HgB$_{2}$C$_{8}$N$_{8}$ (space group #164) by r2SCAN+D3(BJ) (remark: doubtful) => direction-averaged hole mass m$_{h}$ (harmonic mean) 3.553 m₀
PbFeF$_{6}$ (space group #148), on the lattice of FeSnF6 by PBEsol (remark: doubtful: the cells may be in different spin or electronic states, so their differences needn't come from the stated change; without LO-TO splitting) => top zone-centre optical mode 582 cm-1
Ga$_{2}$Se$_{3}$ (space group #109) by rMS-RPBEl => volume per atom 29.6 Å³ per atom [observed: Ga2Se3 (Cc): volume = 24.56 Å³/atom (diffraction)]
1T-TiS$_{2}$, -2% uniaxial strain along [11-20] by GFN1-xTB (tight binding) (remark: doubtful: it relaxed to a cell whose proportions differ from the given one's by over 8%) => density of electronic states g(E) within roughly 0.2 eV on either side of the Fermi level 1.637 states/eV per atom, ⟨v$_{F}$⟩ 0.491 10⁵ m/s, strain-induced change in total energy 2.197 meV atom⁻¹, applied uniaxial stress (σ > 0 for tension) -2.019 GPa
HfSeH2 (space group R3m) by r²SCAN (remark: doubtful) => electron effective mass m* 0.33 m₀
GaInPdBa (space group #160) by PET-MAD-S 1.6 (machine-learned potential) => frequency of the lowest Γ-point optical mode (negative values denote imaginary frequencies) 72.39 cm-1
Na4RaP2 (space group R-3m), -1% uniaxial strain along [1-100] by r2SCAN+D3(BJ)+SOC => strain-induced change in total energy 0.518 meV atom⁻¹, applied uniaxial stress (σ > 0 for tension) -0.659 GPa
HgCa$_{2}$F$_{6}$ (space group #71) by r²SCAN => lattice parameter a 3.866 Å, b-axis length 5.486 Å, lattice constant c 11.65 Å, theoretical density 5.308 g/cc, average nearest-neighbor distance 2.362 Å, shortest bond length from F to its first coordination sphere 2.356 Å
In$_{6}$As$_{5}$Sb (space group #156) by r²SCAN => E$_{form}$ -0.34 eV atom⁻¹
LaHS$_{2}$ (space group #11), -3% uniaxial strain along [100] by HISS => theoretical VBM–CBM gap 3.70 eV
Sn$_{2}$Co (space group #140), -1.5% uniaxial strain along [110] by r²SCAN => volume per atom 17.9 Å³ per atom [observed: unstrained Sn2Co (I4/mcm): volume = 18.42 Å³/atom (diffraction)]
AuKH$_{2}$ (space group #166) by r²SCAN => theoretical VBM–CBM gap 3.41 eV
AlSr$_{2}$GeP (space group #11) by PBEsol => incompressibility 46 GPa
RuZr$_{2}$Si$_{2}$ (space group #71), +1% uniaxial strain along [001] by r2SCAN+SOC => volume per atom 16.8 Å³ per atom
Li2HfCl6 (space group R-3), -3% uniaxial strain along [11-20] by HSE06+BSE => binding energy of the lowest Q = 0 exciton 1.744 eV, energy of the first bright exciton 4.152 eV, n(589 nm) with excitonic effects 1.971
SnCo$_{4}$Y (space group #65) by HSEsol => density of electronic states g(E) within roughly 0.4 eV on either side of the Fermi level 0.371 states/eV per atom, spin polarization ratio near the Fermi energy -17.84 %, Γ-point frequency of the computational cell's topmost phonon branch 302.1 cm-1, highest spin magnetic moment among all atomic sites 2.080 μB
SnSSe (space group I41md), +1% uniaxial strain along [110] by PBEsol => strain-induced change in total energy 0.338 meV atom⁻¹, applied uniaxial stress (σ > 0 for tension) 0.442 GPa
Ni$_{2}$LaMgSb$_{2}$ (space group #164) by SCAN (remark: doubtful: it includes the strain energy of another functional's geometry) => E$_{form}$ -0.71 eV atom⁻¹
ordered PbSnSe$_{0.5}$Te$_{1.5}$ (space group #160), +0.5% biaxial strain in the (0001) plane by PBEsol0 (remark: doubtful: the cells may differ in a second way, such as a distortion that only some of them made, so their differences needn't come from the stated change) => theoretical smallest valence-to-conduction band gap at the same k-point 0.961 eV
Mg$_{2}$NF (space group #141), +1% biaxial strain in the (110) plane by PBEsol => theoretical VBM–CBM gap 2.13 eV
MgSi2O5 (space group Cmcm) by HSE06+BSE => binding energy of the lowest Q = 0 exciton 0.851 eV, energy of the first bright exciton 6.013 eV, n(589 nm) with excitonic effects 1.788
Cu$_{2}$SiS$_{3}$ (space group #36), +2% uniaxial strain along [100] by PBEsol (remark: without LO-TO splitting) => top zone-centre optical mode 534 cm-1
fluorite-type CoSi$_{2}$ (space group #225) by LDA => volume per atom 12.3 Å³ per atom [observed: volume = 12.87 Å³/atom (diffraction)]
CaCu2Au3 (space group P6/mmm), on the lattice of CaCu2Zn3 by r²SCAN => density of electronic states g(E) within roughly 0.2 eV on either side of the Fermi level 0.291 states/eV per atom, orientationally averaged unscreened plasma frequency 5.974 eV, Drude ħω_p (ab-plane component) 4.978 eV, free-carrier plasma energy in the c direction 7.583 eV, (ρλ)_avg over directions 12.04 10⁻¹⁶ Ω m², ab-plane ρ × λ 16.02 10⁻¹⁶ Ω m²
Ga$_{4}$HgSb$_{4}$Te (space group #160) by B3PW91 => theoretical VBM–CBM gap 0.68 eV
InHfS$_{2}$ (space group #166) by PBEsol => density of electronic states g(E) within roughly 0.2 eV on either side of the Fermi level 0.398 states/eV per atom, ⟨v$_{F}$⟩ 6.240 10⁵ m/s, polycrystalline shear modulus in the Voigt-Reuss-Hill approximation 15.36 GPa, E$_{VRH}$ 41.08 GPa, second-order elastic constant C$_{11}$ 100.9 GPa, second-order elastic constant C$_{12}$ 29.11 GPa
ordered RhCd$_{0.5}$Hg$_{1.5}$ (space group #65) by MS0 => volume per atom 17.6 Å³ per atom
ordered In$_{0.5}$Al$_{0.5}$Ge (space group #123) by PBEsol => volume per atom 20.0 Å³ per atom
SnGeTiO$_{6}$ (space group #149) by MACE-MPA-0+D3(BJ) (machine-learned potential) => frequency of the lowest Γ-point optical mode (negative values denote imaginary frequencies) 128.5 cm-1
LaScO$_{3}$ (space group #15) by r²SCAN => average high-frequency dielectric constant 4.667, long-wavelength refractive index n$_{∞}$ averaged over polarisation directions 2.160 [observed: LaScO3 (Pnma): refractive index = 2.15 (film, ellipsometry at 400 nm)]
IrTaSi (space group #216), -2.25% biaxial strain in the (001) plane, other dimensions held by PBEsol => strain-induced change in total energy 29.05 meV atom⁻¹, avg. in-plane stress (+ = tension) -12.61 GPa
Hg2Zn2S3Se (space group R3m) by HSE06 => theoretical smallest valence-to-conduction band gap at the same k-point 1.173 eV, direction-averaged hole mass m$_{h}$ (harmonic mean) 0.293 m₀